First-principles data

We ran GGA-PBEsol on hexagonal BaTa3S7 (space group No. 174) (remark: the magnetic order is undecided) and found that its largest atomic moment is 0.36 μB, its magnetisation is 0.00 T, its size of the spin polarisation at Fermi level is 0.00 % and its lead of parallel spins over the best other order is -2 meV per magnetic atom.
When orthorhombic Bi8TiF6 (space group No. 59) is calculated with r²SCAN, the calculated least direct gap is 1.25 eV.
We ran r²SCAN on Be2(BO3)(OH)·H2O (space group P1) and found that its density is 2.06 g/cm³, its energy above competing phases is -2 meV/atom and its cohesive energy is 5.31 eV/atom. As measured, Be2(BO3)(OH)(H2O) (berborite, 1T, P3) has a density of 2.05 g/cm³ (calculated from X-ray cell).
We ran r²SCAN on the rhombohedral Pb2FeRuO6(0001) surface (space group No. 146) (remark: may be polar) and found that its surface energy is 0.92 J/m².
We ran HSE on Sc2Ti5O13 (space group C2/c) and found that its calculated band gap is 4.20 eV.
When tetragonal ZnGa2GeN4 (space group No. 111) (temperature: 300, grain: 20, mass of: Ga, mass: 27.0) is calculated with Boltzmann equation in r2SCAN, with Ga's mass set to 27, the share of the lattice thermal conductivity that is tunnelling between modes at 300 K by the Boltzmann equation in r2SCAN, with one element's mass changed is 0.24 %, the share of the heat-carrying phonons' scattering that is by four-phonon collisions at 300 K by the Boltzmann equation in r2SCAN, with one element's mass changed is 3.1 %, the free path beyond which half of the heat is carried at 300 K by the Boltzmann equation in r2SCAN, with one element's mass changed is 308.1 nm, the lattice thermal conductivity along a at 300 K by the Boltzmann equation in r2SCAN, with one element's mass changed is 82.75 W/(m K), the lattice thermal conductivity along b at 300 K by the Boltzmann equation in r2SCAN, with one element's mass changed is 82.75 W/(m K) and the lattice thermal conductivity along c at 300 K by the Boltzmann equation in r2SCAN, with one element's mass changed is 72.83 W/(m K).
When WO2 (space group R3m) is calculated with r2SCAN+rVV10, the bulk modulus is 121 GPa.
We ran r2SCAN, at 0 K, by one route on trigonal ordered Mg0.5Zn0.5O (space group No. 156) and found that its spontaneous polarisation is 79.6 μC/cm².
We ran HSEsol on rhombohedral GaSi4C4N (space group No. 160) and found that its volume is 10.3 Å³ per atom.
When BiScTe3 (space group Pnma) is calculated with HSE, the calculated least direct gap is 1.29 eV.
We ran r2SCAN+rVV10 on Cu2Be13Te14 (space group R3m) and found that its formation energy is -0.39 eV per atom.
When tetragonal LiMgMn2GeAs (space group No. 99) is calculated with r²SCAN, the bulk modulus is 57 GPa.
When AlS (space group Imm2) is calculated with DD-RSH-CAM, the calculated excess of the least direct gap over the band gap by DD-RSH-CAM is 0.82 eV.
When hexagonal WSiP3 (space group No. 194) is calculated with HSE, the calculated band gap is 0.83 eV.
When orthorhombic Rb2Tl2HgMn5Te8 (space group No. 32) is calculated with r2SCAN+rVV10, the volume is 32.1 Å³ per atom.
We ran r2SCAN+rVV10 on orthorhombic Cu2Ge3As2Te2 (space group No. 36) and found that its width of the hyperbolic range of photon energy is 0.00 eV, its chroma C* is 5, its lightness L* is 71, its redness a* is 1, its yellowness b* is 4 and its share of sunlight that a flat surface absorbs is 57 %.
We ran PBEsol+DMFT at 600 K, paramagnetic on Mn7Ti2O18 (space group C2/m) (double counting: following, kelvin: 600) and found that its paramagnet's gap by DMFT is 1.8 eV, its paramagnet's largest lasting local moment along one axis by DMFT is 2.94 μB and its largest instantaneous local moment along one axis by DMFT is 3.15 μB.
We ran r²SCAN on orthorhombic HfSi3 (space group No. 63) and found that its volume is 16.1 Å³ per atom.
We ran r2SCAN+rVV10 on triclinic Ca4CoHf5Ti5TaO28 (space group No. 1) and found that its formation energy is -3.46 eV per atom.
We ran r²SCAN on cubic niobium monoxide (space group No. 221) and found that its bulk modulus is 260 GPa.
We ran Boltzmann equation in PET-MAD, on a structure that the potential relaxed and DFT didn't on NaCoGeO4 (space group Pmmn) (temperature: 300) and found that its share of the lattice thermal conductivity that is tunnelling between modes at 300 K by the Boltzmann equation in a learned potential is 3.19 %, its share of the heat-carrying phonons' scattering that is by four-phonon collisions at 300 K by the Boltzmann equation in a learned potential is 8.2 %, its free path beyond which half of the heat is carried at 300 K by the Boltzmann equation in a learned potential is 24.9 nm, its lattice thermal conductivity along a at 300 K by the Boltzmann equation in a learned potential is 3.32 W/(m K), its lattice thermal conductivity along b at 300 K by the Boltzmann equation in a learned potential is 16.48 W/(m K) and its lattice thermal conductivity along c at 300 K by the Boltzmann equation in a learned potential is 17.92 W/(m K).
When ZrNbO3N (space group P21/c) is calculated with HSE06, of the electrons alone, at long wavelengths, the birefringence is 0.221 and the refractive index is 2.501.
When the cubic CuTe3(110) surface (space group No. 229) is calculated with r2SCAN+rVV10 (remark: perhaps lowered by a distortion), the surface energy is 0.32 J/m².
We ran optB86b-vdW on orthorhombic AuGe2 (space group No. 61) and found that its calculated band gap is 0.00 eV.
We ran r2SCAN+rVV10 on rock-salt LaO (space group Fm-3m) and found that its density is 7.62 g/cm³, its cohesive energy is 6.67 eV/atom and its states at Fermi level is 0.51 per eV per atom.
We ran HSE06+D3 on α-GeSe (space group Pnma) and found that its highest vibration at Γ, without the longitudinal shift, in HSE06 is 239 cm⁻¹, its share of the strongest infrared line in the strength of all, in HSE06 is 40 %, its strength of the strongest infrared line in HSE06 is 250 km/mol per formula unit, its strength per volume of all the infrared lines in HSE06 is 13.61 km/mol per Å³ and its frequency of the strongest infrared line in HSE06 is 165 cm⁻¹. In experiments on GeSe (gamma, hexagonal layered, P63mc), the highest zone-centre phonon is 269 cm⁻¹ (Raman spectroscopy).
We ran Boltzmann equation in r2SCAN on orthorhombic PdPtS2 (space group No. 47) (temperature: 300) and found that its mean lattice thermal conductivity in r2SCAN at 300 K is 51.0 W/(m K), its lattice thermal conductivity in its worst direction at 300 K by the Boltzmann equation in r2SCAN is 41.31 W/(m K), its ratio of the best direction's lattice thermal conductivity to the worst's at 300 K by the Boltzmann equation in r2SCAN is 1.64, its mean width of the phonons, as a share of their frequency, at 300 K by the Boltzmann equation in r2SCAN is 0.29 % and its share of the lattice thermal conductivity that is tunnelling between modes at 300 K by the Boltzmann equation in r2SCAN is 0.10 %.
We ran r²SCAN on Ag2MgGeTe4 (space group I-4) and found that its magnetic moment is 0.00 μB per atom.
We ran r2SCAN+U on the orthorhombic SrSmFeO4(010) surface (space group No. 39) and found that its surface energy is 1.10 J/m².
When hexagonal Ba3Te2O9 (space group No. 194) is calculated with HSE, the calculated least direct gap is 4.49 eV.
We ran r2SCAN+rVV10 on monoclinic Rb8In27Sb19 (space group No. 5) and found that its shear modulus is 15 GPa and its Young's modulus is 40 GPa.
When orthorhombic Ba2Au3Zn (space group No. 69) is calculated with r²SCAN, the magnetic moment is 0.00 μB per atom.